[LDA+U] SrCaSn2O6 (#123): electron effective mass m* = 0.16 m_e
[GGA-PBE] SrNi2Ge2 (#139), at 3 GPa: volume per atom = 17 Å³ per atom
[PET-OMat-S (machine-learned potential)] Sc2InYN4 (#10) (remark: without LO-TO splitting): highest-frequency Γ mode without LO–TO splitting = 593 cm-1
[SevenNet-l3i5 (machine-learned potential)] magnesium gallate (#160): volume per atom = 11 Å³ per atom
[GGA-PBEsol] IrAl2 (#123), +1.5% uniaxial strain along [110], other dimensions held: lowest q = 0 optical phonon frequency ν_opt (minus sign if imaginary) = 186.0 cm-1
[revPBE+D3] antimony trisulfide (#166): c33 = 36.75 GPa, c44 = 27.14 GPa
[r2SCAN+D3(BJ)] BaNaAgSnSe4 (#5), at 1 GPa: theoretical smallest valence-to-conduction band gap at the same k-point = 1.538 eV
[GGA-PBEsol] AlGa3O6 (#8): heat of formation = -2.2 eV/atom
[GGA-PBE] ZrTaMo2Se8, 2D form: theoretical Eg = 0.0 eV
[LDA] hcp tantalum: D(E) averaged from about 0.2 eV below to about 0.2 eV above EF = 1.185 states/eV per atom, average Fermi velocity = 5.471 10⁵ m/s
[MACE-MPA-0 (machine-learned potential)] Cd2AsCl (#156), +2% uniaxial strain along [0001], other dimensions held (remark: doubtful: it relaxed to a cell whose proportions differ from the given one's by over 8%): E_strained − E_unstrained = 0.924 meV per atom, tension-positive uniaxial stress = 0.477 GPa
[SCAN] AuSn8Sb (#21) (remark: doubtful: it includes the strain energy of another functional's geometry): heat of formation = 0.1 eV/atom
[GW (G0W0 from PBE)] cubic perovskite lead titanate: theoretical Eg = 2.8 eV
[GGA-PBEsol] InGaAl4N6 (P3m1), +1.5% biaxial strain in the (0001) plane: volume per atom = 12 Å³ per atom
[GGA-PBEsol] CsPbBr2I (#123), Pmmm order: volume per atom = 43 Å³ per atom
[GGA-PBEsol] PtCo3Ge2Si2 (#6): volume per atom = 13 Å³ per atom
[r2SCAN+D3(BJ)] anatase IrO2 (I41/amd): heat of formation = -0.6 eV/atom [expt.: IrO2 (P42/mnm): formation enthalpy -241.5 kJ/mol (298 K)]
[r²SCAN] HfTiZr2O8 (#2), -1.5% biaxial strain in the (001) plane: maximum first-shell bond length around oxygen = 2.126 Å, ε⊥ (normal to the (001) plane) = 1.213 %
[vdW-DF2] Zn3GeO4 (#160), +1.5% biaxial strain in the (0001) plane, other dimensions held: E_strained − E_unstrained = 4.617 meV per atom, average in-plane stress (tensile positive) = 3.341 GPa
[PET-MAD-S 1.6 (machine-learned potential)] fluorite-type cobalt disilicide (#225), -1.6% biaxial strain in the (110) plane: volume per atom = 12 Å³ per atom [expt.: unstrained CoSi2 (Fm-3m): volume 12.87 Å³/atom (diffraction)]
[GGA-PBE] K4NaCl5 (#139), at 4 GPa: crystallographic density Dx = 2.266 g/cc, mean nearest-neighbour distance = 2.892 Å, shortest interatomic distance involving Na = 2.765 Å
[HSE] 2H-aluminum phosphide, +1% uniaxial strain along [11-20]: theoretical Eg = 2.5 eV [expt.: unstrained AlP (cubic, F-43m): band gap 2.4 eV (298 K)]
[GGA-PBEsol] LiBaGaP2 (#119), +2% uniaxial strain along [001]: avg. transverse strain εT = -0.414 %
[GGA-PBE] zirconium titanate (#31), +2% uniaxial strain along [100]: volume per atom = 19 Å³ per atom